Computed values

GGA-PBEsol run on VPd3 [Fmmm], +1% isotropic strain within the (001) plane finished: V/N = 14.2 Å³ per atom; vs expt.: unstrained VPd3 (I4/mmm): volume 14.34 Å³/atom (diffraction)
r2SCAN+SOC run on ordered Ti2Sn0.5Si0.5C [P-6m2] finished: V/N = 13.9 Å³ per atom
MACE-MPA-0 (machine-learned potential) run on ScCu4Cd [F-43m] finished: V/N = 14.8 Å³ per atom
MACE-MPA-0 (machine-learned potential) run on Co2Pd2Cu3 [Imm2], uniaxial [100] strain of +2% finished: V/N = 12.9 Å³ per atom
rSCAN run on AgF2H [R-3m] finished: V/N = 13.8 Å³ per atom
GGA-PBEsol run on Pb6SSe2Te3 [C2/m] finished: V/N = 30.3 Å³ per atom
PET-OMAD-S (machine-learned potential) run on Hf3AlN2 [Immm] finished: V/N = 14.4 Å³ per atom
GGA-PBEsol run on CoNiSi2 [P21] finished: V/N = 10.8 Å³ per atom
r²SCAN run on B3AlNAs3 [P3m1] finished: V/N = 13.8 Å³ per atom
LAK run on ordered In0.2Al0.8As0.8Sb0.2 [I-4m2], under 8 GPa finished: V/N = 23.6 Å³ per atom
HSE run on As3N5 [C2/c], under 15 GPa finished: V/N = 11.8 Å³ per atom
PET-MAD-S 1.6 (machine-learned potential) run on CsAgGeF6 [P312] finished: V/N = 20.0 Å³ per atom
GGA-PBEsol run on Hf3Zr2O10 [R-3m] finished: V/N = 10.6 Å³ per atom
r²SCAN run on Y2NiAl4Si2 [I4/mmm] finished: V/N = 17.9 Å³ per atom
GGA-PBEsol run on KLa2NbO6 [C2/m] finished: V/N = 15.4 Å³ per atom
GGA-PBEsol run on Pt3AgRu4 [P2/m] finished: V/N = 14.3 Å³ per atom
PET-OMAD-S (machine-learned potential) run on Pb7SnS6Se2 [C2/m], -1.5% isotropic strain within the (100) plane finished: V/N = 25.8 Å³ per atom
rev-vdW-DF2 run on TeSe3O8 [Pm] finished: V/N = 14.4 Å³ per atom
SevenNet-l3i5 (machine-learned potential) run on Ge5SnS5Te [P3m1] finished: V/N = 26.3 Å³ per atom
PET-OMAD-S+D3(BJ) (machine-learned potential) run on In3PAsSb [P3m1] finished: V/N = 28.3 Å³ per atom
r²SCAN run on Ni5Co2Sn [I4/mmm] finished: V/N = 11.6 Å³ per atom
MACE-MPA-0 (machine-learned potential) run on PuPt3 [P4/mmm] (remark: not the ground state) finished: V/N = 18.0 Å³ per atom; vs expt.: PuPt3 (Pm-3m): volume 17.29 Å³/atom (diffraction)
PET-MAD-S 1.6 (machine-learned potential) run on TiRuSi [P-62m] finished: V/N = 14.2 Å³ per atom; vs expt.: TiRuSi (Ima2): volume 14.16 Å³/atom (diffraction)
PET-OMat-S (machine-learned potential) run on Cu3PtZn [C2/c] finished: V/N = 13.1 Å³ per atom
GGA-PBEsol run on ordered Sc0.6In0.4N [Immm], +1.5% isotropic strain within the (100) plane finished: V/N = 12.0 Å³ per atom
r2SCAN+D3(BJ) run on TiPtTe4 [P2/m], under 2 GPa finished: V/N = 25.6 Å³ per atom
GGA-PBEsol run on TiO2 [Fd-3m] finished: V/N = 24.2 Å³ per atom; vs expt.: TiO2 (P42/mnm): volume 10.41 Å³/atom (diffraction)
SevenNet-l3i5 (machine-learned potential) run on Rh8Cu [I4/mmm] finished: V/N = 14.0 Å³ per atom
r²SCAN run on ScMn2Al4 [I4/mmm] finished: V/N = 15.5 Å³ per atom
PET-MAD-S 1.6 (machine-learned potential) run on RhSb2 [P21/c], +2.4% uniaxial strain along [100] finished: V/N = 22.5 Å³ per atom; vs expt.: unstrained RhSb2 (P21/c): volume 21.58 Å³/atom (diffraction)
r²SCAN run on Gd3YCd12 [P-6m2] finished: V/N = 23.5 Å³ per atom
GGA-PBEsol run on TiNbRh6Pb4 [Cmmm] finished: V/N = 17.2 Å³ per atom